DFT results

## Mn2In2Ge (001) surface in P-3m1, trigonal
DFT (r2SCAN) results
work function Φ: 4.21 eV

## Pa2Os6B in Fm-3m, cubic
r²SCAN+rVV10 results
ρ: 19.28 g/cc
decomposition energy (negative if stable): -64 meV per atom
crystal binding energy relative to isolated atoms: 8.34 eV per atom
D(E_F): 0.49 per eV per atom

## RbPt4Ga4 in I4/m, (110) surface
DFT (r2SCAN) results
surface energy: 0.54 J/m2

## YNi6Si4 in P-6m2, hexagonal
DFT (r2SCAN) results
net magnetization: 0.00 Bohr magnetons per atom

## Zn2TeS in P3m1, trigonal
r²SCAN+rVV10 results
net magnetization: 0.00 Bohr magnetons per atom

## Al5Ge (101) surface in Cmmm, orthorhombic
DFT-PBEsol results
surface energy: 0.96 J/m2

## KCu2S3 in P21/c, (100) surface
DFT (r2SCAN) results
valence band maximum below the vacuum level: 3.12 eV

## La3ScO6 in R-3, rhombohedral
NEVPT2 results
Cr³⁺ ⁴T2 band energy: 2.014 eV
Cr³⁺ ⁴T1(F) band energy: 3.01 eV

## Pt15VSe16 in Fmm2, orthorhombic
DFT (r2SCAN) results
remark: the magnetic order is undecided
maximum magnetic moment on an individual atom: 2.39 μB
μ_0M_s: 0.05 T
energy of the lowest non-ferromagnetic order relative to the ferromagnetic state: 0.0 meV per magnetic atom

## YAlGe (010) surface in Cmcm, orthorhombic
DFT (r2SCAN) results
surface energy: 1.33 J/m2

## Y5HfN6 in C2/m, monoclinic
r²SCAN+rVV10 results
G-modulus: 142 GPa
tensile modulus: 342 GPa

## CaAg6Si2 in P4/mmm, tetragonal
DFT (r2SCAN) results
net magnetization: 0.00 Bohr magnetons per atom

## Mg3SeS2 in Cc, monoclinic, v_Mg⁰, Mg-rich limit
DFT (r2SCAN) results
ΔE_f: 6.00 eV

## BaIrSi in P4/nmm
r²SCAN+rVV10 results
remark: the magnetic order is undecided
maximum magnetic moment on an individual atom: 0.05 μB
μ_0M_s: 0.05 T
magnitude of the spin polarization at the Fermi level: 48 %

## CaMgGeO4 in Pnma
r²SCAN+U results
incompressibility: 105 GPa

## CaTa4O11 in P6_322, hexagonal, Ag_Ca
r²SCAN, against HSE06's band edges results
donor energy level below the bottom of the conduction band: 4.07 eV
acceptor level above the VBM: 1.67 eV
depth ΔE of the deepest defect level from the closer of E_c and E_v: 1.67 eV

## AuSbTe in C2/m, monoclinic
r²SCAN+rVV10 results
G-modulus: 21 GPa
tensile modulus: 53 GPa

## Ag2CdSnSe3S in Cm, monoclinic
DFT (r2SCAN) results
net magnetization: 0.00 Bohr magnetons per atom

## KCd2Sb2 (112) surface in P4/nmm, tetragonal
r²SCAN+rVV10 results
remark: perhaps lowered by a distortion
surface energy: 0.50 J/m2

## Pd9ZnSb2 in P4/mmm, tetragonal
DFT-PBEsol results
volume per atom: 15.3 Å³/atom

## Mn3CrSe6 in R-3, rhombohedral
DFT (r2SCAN) results
computed VBM–CBM gap: 0.00 eV

## CsLaP2S6 in P2_1/c, monoclinic
r²SCAN+U ΔSCF, scaled to measurement results
est. first 4f-to-5d transition energy of Ce(III) in absorption: 3.43 eV

## LaTe3 (010) surface in Cmcm, orthorhombic
rev-vdW-DF2 results
work function Φ: 5.25 eV
experiment: LaTe3 (Cmcm): work function 4.7 eV (film, 20 nm, (010) face, Kelvin probe force microscopy immediately after exfoliation)

## LiHgI3 in Cmc2_1, orthorhombic
HSE06+D3 results
ΔE_f: -0.76 eV per atom